Computed values

RhCuAl2 [P2/m] was studied in DFT (PBEsol), where its lowest optical phonon at the zone centre (negative if imaginary) equals 121.5 cm⁻¹. Within PBE+D3(BJ), silver bismuth sulfide [R-3m, #166] is found to have a lowest optical phonon at the zone centre (negative if imaginary) of 73.40 cm⁻¹. Within MEAM (force field), wurtzite AlN [P63mc] (+1% biaxial strain in the (0001) plane, other dimensions held) is found to have an energy relative to the unstrained cell of 3.367 meV/atom and a mean in-plane stress, positive in tension of 5.030 GPa. Within RPBE, GaInN2 [Cm, #8] (+1.5% uniaxial deformation along [100]) is found to have a mean electron effective mass of 0.05 m_e. Within HSE03, an isolated sheet of molybdenum ditelluride is found to have a calculated band gap of 1.52 eV. Within HSE06@PBE, Ge2SnN4 [Pm, #6] is found to have a calculated smallest direct gap of 2.378 eV. GeSi3C3Sn [R3m, #160] was studied in PET-OMAD-S (machine-learned potential) (remark: without LO-TO splitting), where its highest zone-center phonon frequency equals 810 cm-1. Within DFT (PBE), Cr2PAs [P-6m2, #187] (pressurized to 1.5 GPa) is found to have a net magnetic moment of 1.07 μB/atom. GeSi3 [R3m, #160] ((0001) biaxial strain, ε = +1.2%) was studied in MACE-MPA-0 (machine-learned potential), where its energy relative to the unstrained cell equals 3.364 meV/atom and its mean in-plane stress, positive in tension equals 2.084 GPa. AlGaNP [R3m, #160] was studied in DFT-LDA, where its formation energy equals -0.54 eV/atom. Cu2MgTe2 [P-4m2, #115] was studied in PET-OMAD-S (machine-learned potential), where its formation energy equals -0.22 eV/atom. Within DFT-LDA, ScGe2SbTe5 [P3m1] (+0.8% uniaxial strain along [1-100]) is found to have an energy relative to the unstrained cell of 0.405 meV/atom and a uniaxial stress, positive in tension of 0.561 GPa. Ti2P3I3 [Pm, #6] was studied in MS2 (remark: doubtful: it includes the strain energy of another functional's geometry), where its formation energy equals -0.44 eV/atom. magnesium oxide [P4_2/mnm, #136] was studied in SevenNet-0 (machine-learned potential), where its volume equals 12.8 Å³/atom. Experimentally, MgO (Fm-3m) has a volume of 9.33 Å³/atom (diffraction). rubidium bromide [Fm-3m, #225] (fixed RbCl cell) was studied in GW (G₀W₀@PBE), where its calculated band gap equals 7.12 eV. In experiments on unstrained RbBr (NaCl structure, Fm-3m), the band gap is 7.2 eV. Hf2LaNaO6 [Amm2, #38] was studied in r2SCAN meta-GGA (remark: doubtful), where its mean electron effective mass equals 0.78 m_e. HfNi2Si2 [I4/mmm] (+0.8% biaxial strain in the (001) plane) was studied in DFT (PBE), where its volume equals 13.7 Å³/atom. Within DFT (PBEsol), NiSrK2N6O12 [Fm-3, #202] is found to have a volume of 12.8 Å³/atom. In experiments on it, the volume is 13.18 Å³/atom (diffraction). Within HSE06@PBE, a sheet of GaS (+1.5% uniaxial strain in its plane, at right angles to a shortest lattice vector) is found to have an ionization energy of 6.76 eV. Within GW (G₀W₀@PBE), CsMgF3 [Pm-3m] is found to have a calculated smallest direct gap of 10.60 eV. Within r2SCAN meta-GGA, ZnHgSe2 [P3m1, #156] (remark: doubtful: the gap is so narrow that the bands may be crossed or inverted) is found to have a calculated smallest direct gap of 0.082 eV. Within r2SCAN+SOC, GeSi11 [P3m1, #156] is found to have a hole mass (harmonic mean over directions) of 0.225 m_e. Fe2BiTiO6 [R3, #146] was studied in PET-OMat-S (machine-learned potential), where its shear modulus (Hill average) equals 36.74 GPa, its Young's modulus (Hill average) equals 101.3 GPa, its elastic constant C11 equals 238.9 GPa, its elastic constant C12 equals 130.9 GPa, its elastic constant C13 equals 94.77 GPa and its elastic constant C33 equals 166.4 GPa. NbTiSi4 [F222, #22] was studied in DFT (PBE), where its longest distance from Si to its first shell of neighbours equals 3.266 Å. CoMn15 [Pm-3m, #221] was studied in DFT (PBEsol), where its net magnetic moment equals 1.00 μB/atom. tantalum dioxyfluoride [P4/mmm, #123] was studied in HSE06@PBE, where its calculated band gap equals 3.37 eV. Measurements on TaO2F (Pm-3m) find an optical gap of 4.1 eV (powder, diffuse reflectance). SiSn [Pmma] (-2.4% biaxial strain in the (100) plane) was studied in PET-MAD-S 1.6 (machine-learned potential), where its lowest optical phonon at the zone centre (negative if imaginary) equals 71.50 cm⁻¹. Within MEAM (force field), Ni2Pd [Immm, #71] ((010) plane strained biaxially by +2%, remaining dimensions unchanged) is found to have an energy relative to the unstrained cell of 11.83 meV/atom and a mean in-plane stress, positive in tension of 7.227 GPa. Li2ClI [R-3m, #166] ((10-10) biaxial strain, ε = -2.4%) was studied in HSE06@PBE, where its calculated band gap equals 4.17 eV. Pb4IBr7 [Cm, #8] was studied in PET-OMAD-S (machine-learned potential) (remark: without LO-TO splitting), where its highest zone-center phonon frequency equals 138 cm-1. Within AM05, VTaNbC3 [C2/m] (C2/m order with 67% unlike pairs) (remark: doubtful: it includes the strain energy of another functional's geometry) is found to have a formation energy of -0.60 eV/atom. Within rev-vdW-DF2, PbCdTe2 [P-6m2] is found to have a volume of 41.7 Å³/atom.